How well do first-principles methods describe Cs2HgF4 (I4/mmm)?

Lattice constant a
- calculated, DFT-PBEsol: 4.647 Å
- calculated, DFT (LDA): 4.537 Å
- calculated, DFT-HSE06: 4.688 Å
- measured: 4.625 Å (single crystal, single-crystal diffraction)

Lattice constant c
- calculated, DFT-HSE06: 14.57 Å
- calculated, DFT-PBEsol: 14.3 Å
- calculated, DFT (LDA): 14.03 Å
- measured: 14.518 Å (single crystal, single-crystal diffraction)